Computed values

Y3Sc2N5 (R-3m, rhombohedral) by PET-OMAD-S+D3(BJ) (machine-learned potential) (remark: without LO-TO splitting) -> highest phonon wavenumber at q = 0 (without LO–TO splitting) 614 cm⁻¹
ordered HfS1.5Se0.5 (P3m1, trigonal) by HSE -> computed lowest direct bandgap 2.215 eV
ordered PtS0.75Se1.25 (P3m1, trigonal) by rev-vdW-DF2 -> a-axis length 3.708 Å, cell parameter along the c axis 19.80 Å, theoretical density 8.956 g/cc, average nearest-neighbor distance 2.481 Å, shortest Se–neighbor distance in the first coordination shell 2.509 Å, longest Se bond length in the first coordination shell 2.523 Å
WCoSi4 (P4/mmm) by SevenNet-l3i5 (machine-learned potential) -> volume 14.5 Å^3/atom
AgP2BiSe6, sheet, +1.5% biaxial strain in its plane by GGA-PBE -> strain energy 2.245 meV atom⁻¹, mean normal membrane stress (tension positive) 0.600 N/m
ordered Sn0.25Ge0.5Si0.25O2 (Pmm2, orthorhombic) by MACE-MPA-0 (machine-learned potential) -> E_form -1.97 eV per atom
KMgScN2 (P-4m2) by PBE+rVV10L -> computed lowest direct bandgap 2.284 eV
CdMn5Te6 (C2/m, monoclinic) by MACE-MPA-0 (machine-learned potential) (remark: doubtful: it relaxed to a cell whose proportions differ from the given one's by over 8%; without LO-TO splitting) -> highest phonon wavenumber at q = 0 (without LO–TO splitting) 160 cm⁻¹
rock-salt InN (Fm-3m, cubic) by TPSS -> volume 12.9 Å^3/atom; vs expt.: InN (P63mc): volume 15.39 Å³/atom (diffraction)
TaTi2Al6 (C222) by r²SCAN -> E_form -0.12 eV per atom
Sr2AsNbTe6 (P-3m1) by MACE-MPA-0 (machine-learned potential) (remark: without LO-TO splitting) -> highest phonon wavenumber at q = 0 (without LO–TO splitting) 151 cm⁻¹
ordered Sc0.75Ga0.25N (R-3m, rhombohedral) by GGA-PBEsol -> E_form -1.60 eV per atom
LiMnAs (P4/nmm, tetragonal), under uniaxial strain of +1% in the [110] direction by GGA-PBEsol -> electronic density of states near the Fermi level (within about 0.2 eV) 0.411 states/eV per atom, spin polarization around the Fermi energy 6.45 %, highest spin magnetic moment among all atomic sites 1.681 μB, strain energy 0.736 meV atom⁻¹, tension-positive uniaxial stress 1.779 GPa; vs expt.: unstrained LiMnAs (tetragonal, antiferromagnetic, P4/nmm): ordered moment 3.72 μB (for Mn, 1.6 K, neutron powder diffraction)
K4P3Br3 (Cm, monoclinic) by rev-vdW-DF2 (remark: doubtful) -> harmonic average of the effective mass of holes over crystal directions 1.888 m_0
TaNbP2 (P-6m2) by GGA-PBE -> bulk modulus B0 193 GPa
Ti2HfCN2 (P3m1, trigonal), under uniaxial strain of +1% in the [0001] direction by PET-OMAD-S (machine-learned potential) -> volume 10.3 Å^3/atom